optB86b-vdW run on SrCaLa2Rh [P4/mmm] finished: density of electronic states g(E) within roughly 0.2 eV on either side of the Fermi level = 0.984 states/eV per atom
PET-OMat-S (machine-learned potential) run on In4AsPSb2 [Cm], +1.2% shear strain between [010] and [100] (remark: without LO-TO splitting) finished: highest phonon wavenumber at q = 0 (without LO–TO splitting) = 281 cm^-1
PET-MAD-S 1.6 (machine-learned potential) run on chalcopyrite silver indium telluride, +2.25% axial strain in the [110] direction (remark: without LO-TO splitting) finished: highest phonon wavenumber at q = 0 (without LO–TO splitting) = 162 cm^-1 [lab value: unstrained AgInTe2 (I-42d): highest zone-centre phonon = 168 cm⁻¹ (far-infrared reflectivity)]
MACE-MPA-0 (machine-learned potential) run on Cr2CoAl3 [P4/mmm] (remark: not the ground state) finished: c44 = 122.7 GPa, Poisson's ratio ν_H in the Hill approximation = 0.268, isotropic aggregate V_P = 6.367 km/s, transverse elastic wave velocity in the polycrystal = 3.584 km/s, Θ_D (elastic) = 503.4 K
PET-MAD-S 1.6 (machine-learned potential) run on Zr3Ag2AuAl3 [P-62m] (remark: without LO-TO splitting) finished: highest phonon wavenumber at q = 0 (without LO–TO splitting) = 265 cm^-1
LDA run on Cs2PbF6 [P-3m1] finished: average electron effective mass = 0.83 m₀
PET-OMAD-S (machine-learned potential) run on BaAl2Se2Te2 [Cccm] finished: volume = 31.5 Å³/atom
PBEsol run on La2CoSn [R3m] finished: volume = 23.9 Å³/atom